Task: estimate the r²SCAN result for the (101) surface of Ta5Mn4Rh [P4/mmm] (11.8 Å film) (remark: doubtful: two programs disagree under PBEsol).
Answer: magnetic moment 0.37 μ_B/atom

Q: What does GGA-PBEsol give for Hf2VZn(1 1 0) surface [P4/mmm] (20.8 Å thin film) (remark: doubtful)?
A: The magnetic moment is 0.09 μ_B/atom.

Q: What does GGA-PBEsol give for Mg2Sc2Co [I4/mmm]?
A: The magnetic moment is 0.11 μ_B/atom.

Q: What does r²SCAN give for Ta3Fe7CoSn [R3m]?
A: The magnetic moment is 1.30 μ_B/atom.

Task: estimate the GGA-PBEsol result for Gd2Si2O7 [P2_1/c].
Answer: magnetic moment 1.27 μ_B/atom

Q: What does r²SCAN give for Fe3Pt [R-3m]?
A: The magnetic moment is 2.27 μ_B/atom.
In the lab, Fe0.75Pt0.25 (Pm-3m) shows a saturation moment per atom of 2.15 μB.

Task: estimate the HSE result for MnPd8 [I4/mmm].
Answer: magnetic moment 0.82 μ_B/atom

Task: estimate the r²SCAN result for the (100) surface of Co3Cu4 [I4mm] (6.2 Å film).
Answer: magnetic moment 0.83 μ_B/atom

Q: What does GGA-PBEsol give for NbCo4Ag [F-43m]?
A: The magnetic moment is 0.49 μ_B/atom.

Task: estimate the r²SCAN result for Nb3HfV2GeSi2 [Amm2].
Answer: magnetic moment 0.31 μ_B/atom

Q: What does GGA-PBEsol give for the (101) surface of ErAu4 [I4/m] (3.5 Å film)?
A: The magnetic moment is 0.51 μ_B/atom.

Q: What does r²SCAN give for MoIr2Co(1 0 0) surface [I4/mmm] (5.7 Å thin film)?
A: The magnetic moment is 0.57 μ_B/atom.

Task: estimate the GGA-PBEsol result for the (11-20) surface of KGdS2 [R-3m] (4.0 Å film).
Answer: magnetic moment 1.75 μ_B/atom

Task: estimate the HSE result for a freestanding sheet of TiCo2Se3 [P2_1/m] (thickness 1 layer).
Answer: magnetic moment 0.67 μ_B/atom

Q: What does HSE12s give for Rb2Co2NiS4(1 1 0) surface [Fmmm] (7.3 Å thin film)?
A: The magnetic moment is 0.37 μ_B/atom.

Task: estimate the HISS result for the (001) surface of LiMnF4 [P21/c] (13.1 Å film).
Answer: magnetic moment 0.67 μ_B/atom

Task: estimate the HSE result for the (110) surface of Co2Pt3 [I4/mmm] (7.6 Å film).
Answer: magnetic moment 1.19 μ_B/atom

Task: estimate the HSE03 result for Ta2Fe3Co(10-10) surface [P6_3/mmc] (12.2 Å thin film).
Answer: magnetic moment 1.68 μ_B/atom

Task: estimate the r²SCAN result for Na2SrCoO4(1 0 0) surface [I-4] (8.5 Å thin film).
Answer: magnetic moment 0.38 μ_B/atom

Q: What does GGA-PBEsol give for H2V2O5(1 0 0) surface [C2/m] (17.9 Å thin film)?
A: The magnetic moment is 0.22 μ_B/atom.

Task: estimate the r²SCAN result for ordered Ba0.5Sr0.5Cu3O4 [Immm] (remark: doubtful).
Answer: magnetic moment 0.12 μ_B/atom

Task: estimate the GGA-PBEsol result for ScMnRh2(1 1 0) surface [Fm-3m] (6.5 Å thin film).
Answer: magnetic moment 1.06 μ_B/atom

Task: estimate the BEEF-vdW result for MoMn2B4(1 0 0) surface [Immm] (6.0 Å thin film).
Answer: magnetic moment 0.61 μ_B/atom

Task: estimate the HSE result for KMnSbI6(11-20) surface [P312] (3.8 Å thin film).
Answer: magnetic moment 0.56 μ_B/atom